Na2Yb2B2TeO10 (P21/c): calculated and measured properties

Volume. Calculations give 11.74 Å³/atom with r2SCAN. Experiment gives 11.72 Å³/atom (293 K, diffraction).